{"formula": "Zn2AcPN4", "sg": "I-42m", "case": "+2.25% biaxial strain in the (100) plane", "xc": "PBEsol", "lowest ω_opt(Γ) (< 0 if imaginary) [cm-1]": 138.0, "one-third of the trace of the high-frequency dielectric tensor": 6.808, "static refractive index n(0) averaged over directions": 2.609}
{"formula": "Ga4SnSb2Te", "sg": "I-42m", "case": "at 4 GPa", "xc": "PET-OMat-S (machine-learned potential)", "remark": "without LO-TO splitting", "maximum zone-center phonon frequency (no LO-TO splitting) [cm-1]": 246}
{"formula": "NbScSr2O6", "sg": "C2/m", "xc": "WC", "computed bandgap [eV]": 3.00}
{"formula": "sodium indate", "sg": "P63/mmc", "xc": "PBEsol", "lowest ω_opt(Γ) (< 0 if imaginary) [cm-1]": 42.47, "one-third of the trace of the high-frequency dielectric tensor": 3.950, "static refractive index n(0) averaged over directions": 1.988}
{"formula": "Al2CoRh", "sg": "Fm-3m", "xc": "r2SCAN", "remark": "without LO-TO splitting", "maximum zone-center phonon frequency (no LO-TO splitting) [cm-1]": 354}
{"formula": "ZnIrMo2", "sg": "P4/mmm", "case": "on the lattice of Fe2IrZn", "xc": "r2SCAN", "average distance from each atom to its closest neighbor [angstrom]": 2.591, "mean distance d_avg of the 12 nearest atoms from the Mo site [angstrom]": 2.640}
{"formula": "stannite-type CZTS", "xc": "r²SCANh", "computed bandgap [eV]": 1.07}
{"formula": "Al4Co2Mn", "sg": "R-3m", "xc": "LDA", "remark": "not the ground state", "net magnetic moment μ [Bohr magnetons per atom]": 0.42}
{"formula": "gamma′-Co3Ta", "xc": "r2SCAN", "atomic volume [Å3/atom]": 11.7, "measured": "volume 12.36 Å³/atom (diffraction)"}
{"formula": "NaSbOCl4", "sg": "C2/m", "xc": "r²SCAN+D3(BJ)", "CBM effective mass [mₑ]": 0.49}
{"formula": "CuAu-ordered copper gallium sulfide", "xc": "LDA", "atomic volume [Å3/atom]": 18.0, "measured": "CuGaS2 (I-42d): volume 18.75 Å³/atom (diffraction)"}
{"formula": "MoWSi2C4", "sg": "P3m1", "xc": "SevenNet-0 (machine-learned potential)", "formation energy [eV atom⁻¹]": 0.08}